Simulation summary

We ran DFT-PBEsol on Na3BrI2 [P-3m1] (+3% biaxial strain in the (0001) plane, other dimensions held) and found that its energy relative to the unstrained cell is 6.570 meV/atom and its mean in-plane stress, positive in tension is 1.087 GPa.

We ran HSE06@PBE on ZrSe₂ [#137] and found that its computed smallest direct gap is 1.507 eV. Measurements on ZrSe2 (P-3m1) find a smallest direct gap of 1.61 eV.

We ran PBE+D3 on InGaAlP₃ [#8] (-0.5% [010] uniaxial strain) and found that its computed smallest direct gap is 1.694 eV.

When a freestanding sheet of HfPtSe₁₀ is calculated with DFT-PBEsol, the work function is 5.3 eV.

We ran r2SCAN+rVV10 on WReSe₄ [#11] (pressurized to 6 GPa) and found that its density of states within about 0.4 eV of the Fermi level is 0.282 states/eV per atom.

When ordered Sn₁.₅Ge₂.₅C [#44] (+1.5% equibiaxial strain in (001)) is calculated with DFT-PBE (remark: doubtful: the k-mesh, or the interpolation on it, may be too coarse), the density of states within about 0.2 eV of the Fermi level is 0.181 states/eV per atom.

We ran GW (G0W0 from LDA) on fluorite ZrO₂ and found that its computed smallest direct gap is 5.358 eV. Measurements on ZrO2 (monoclinic, P21/c) find a smallest direct gap of 5.3 eV (electron energy loss spectroscopy).

When ordered KSn₀.₅Ge₀.₅Cl₃ [#6] (-0.75% equibiaxial strain in (100)) is calculated with DFT (r2SCAN), the lattice constant a is 5.729 Å, the lattice constant b is 6.923 Å, the lattice constant c is 7.785 Å, the density is 2.694 g/cm³, the mean distance to the nearest neighbour is 2.578 Å and the shortest distance from Cl to its first shell of neighbours is 2.318 Å.